We ran PBEsol on GST-124 [R-3m, #166] (+1% uniaxial deformation along [1-100]) (remark: doubtful) and found that its mean density of states in a window of roughly ±0.2 eV centred on EF is 0.326 states/eV per atom.
When SSbTe₂Y₂ [P-3m1, #164] is calculated with r²SCAN, the mean density of states in a window of roughly ±0.2 eV centred on EF is 0.524 states/eV per atom.
We ran SevenNet-0 (machine-learned potential) on Cr₂MoN₄Ti [Pmm2, #25] and found that its formation energy from the elements is -0.68 eV per atom.
When SiSn [Fmmm, #69] (-3.6% equibiaxial strain in (010)) is calculated with GFN1-xTB (tight binding) (remark: doubtful: it relaxed to a cell whose proportions differ from the given one's by over 8%), the volume is 26.8 Å³ per atom.
When Al₈S₃Se₂Te₃ [P4mm, #99] is calculated with SevenNet-0 (machine-learned potential) (remark: doubtful: it relaxed to a cell whose proportions differ from the given one's by over 8%; without LO-TO splitting), the maximum zone-center phonon frequency (no LO-TO splitting) is 444 cm^-1.
We ran LAK on Ag₂LiPS₄ [I-42m, #121] and found that its electron band mass is 1.18 m_0.
We ran PBE on As₂Ga₃P [Imm2, #44] (-2.25% uniaxial deformation along [001]) (remark: without LO-TO splitting) and found that its maximum zone-center phonon frequency (no LO-TO splitting) is 344 cm^-1.
We ran PBE on fergusonite yttrium orthoniobate [C2/c, #15] and found that its unit cell dimension a is 7.140 Å, its lattice parameter b is 11.09 Å, its cell length c is 5.128 Å, its calculated density is 5.410 g/cm3, its mean nearest-neighbour distance is 1.960 Å and its β (conventional cell) is 132.0 degrees. In the lab, it shows a = 7.645, b = 10.999, c = 5.317 Å (structure refinement by Weitzel & Schröcke, on the paper's own axes) and a density of 5.57 g/cm³ (β-fergusonite, calculated from cell).
We ran PBE on a nanosheet of AsScSe₂Te (remark: doubtful) and found that its ionization potential (IP) is 4.75 eV.
When HfO₄Zr [I-4m2, #119] (+3% (001) biaxial strain, out-of-plane dimension fixed) is calculated with PBEsol, the energy relative to the unstrained structure is 32.59 meV per atom and the average in-plane stress (tensile positive) is 11.86 GPa.
When Ga₂Se₂Te [R3m, #160] is calculated with PBE+D3(BJ), the unit cell dimension a is 3.753 Å, the cell length c is 28.29 Å, the calculated density is 6.136 g/cm3 and the mean nearest-neighbour distance is 2.628 Å.
When AlGa₃Sb₄ [R3m, #160] is calculated with HSEsol, the calculated minimum vertical band gap is 0.884 eV.
We ran LDA on MoN₅W₄ [P-6m2, #187] (remark: doubtful) and found that its mean density of states in a window of roughly ±0.2 eV centred on EF is 0.557 states/eV per atom.
We ran GFN1-xTB (tight binding) on AsGa₃P₂ [C222, #21] and found that its volume is 22.9 Å³ per atom.
We ran MACE-MPA-0 (machine-learned potential) on Al₂MnNi₃ [I4/mmm, #139] (I4/mmm site ordering, fraction of unlike pairs = 67%) and found that its bulk modulus K is 157 GPa.
We ran PBEsol on CoMgO₃ [Pm-3m, #221] and found that its calculated density is 4.502 g/cm3, its mean nearest-neighbour distance is 1.973 Å, its unit cell dimension a is 3.644 Å and its ⟨dNN⟩ (Mg site, 12-fold coordination) is 2.577 Å.
When GeHf₂O₈Sn [Immm, #71] (+0.5% equibiaxial strain in (100)) is calculated with PET-OMAD-S+D3(BJ) (machine-learned potential), the energy relative to the unstrained structure is 0.621 meV per atom and the average in-plane stress (tensile positive) is 1.747 GPa.
We ran PBEsol on GeO₄Si [Cmmm, #65] (-0.8% uniaxial deformation along [100]) and found that its static k value is 12.1.
When CdClGeP [P3m1, #156] is calculated with LDA, the volume is 20.5 Å³ per atom.
We ran PBEsol on trigonal Te [P3221] (-0.8% uniaxial strain along [1-100]) and found that its mean transverse normal strain is 0.219 %.
When N₅Ti₄Zr [Immm, #71] (-1% equibiaxial strain in (001)) is calculated with GFN1-xTB (tight binding), the volume is 9.2 Å³ per atom.
When Al₆GaN₇ [R3m, #160] (-1.5% equibiaxial strain in (0001)) is calculated with r2SCAN+D3(BJ), the calculated energy gap is 3.30 eV.
When AlAs₅Ga₄ [Imm2, #44] (+0.75% uniaxial deformation along [010]) is calculated with SevenNet-0 (machine-learned potential), the volume is 23.8 Å³ per atom.
We ran PBE+D3(BJ) on Ag₄As₂Na [R-3m, #166] and found that its mean density of states in a window of roughly ±0.2 eV centred on EF is 0.302 states/eV per atom.
We ran rSCAN on NbSi₈Ti₂Zr [Pmm2, #25] and found that its formation energy from the elements is -0.53 eV per atom.
When YGaN2 [P4/mmm] is calculated with rSCAN (remark: doubtful), the mean density of states in a window of roughly ±0.2 eV centred on EF is 0.095 states/eV per atom.
We ran GFN1-xTB (tight binding) on B₄N₃P [Imm2, #44] (remark: doubtful) and found that its orientationally averaged effective hole mass (harmonic average) is 0.530 m_0.
We ran MACE-MPA-0 (machine-learned potential) on VNbN2 [P3m1] (remark: doubtful: it relaxed to a cell whose proportions differ from the given one's by over 8%) and found that its lowest Γ-point phonon frequency excluding acoustic modes (imaginary reported as negative) is 107.6 cm^-1.
When AlB₂N₃ [Amm2, #38] (at 2 gigapascals) is calculated with PBE+D3(BJ), the volume is 10.3 Å³ per atom.
When TaNb2CN2 [C2] (+1.2% biaxial strain in the (100) plane) is calculated with LDA (remark: doubtful: the k-mesh, or the interpolation on it, may be too coarse), the mean density of states in a window of roughly ±0.2 eV centred on EF is 0.432 states/eV per atom.
When FeSbV [F-43m, #216] is calculated with PBEsol (remark: without LO-TO splitting), the maximum zone-center phonon frequency (no LO-TO splitting) is 283 cm^-1.
We ran HSE06 on ZnSO4 [F-43m] and found that its calculated minimum vertical band gap is 6.471 eV.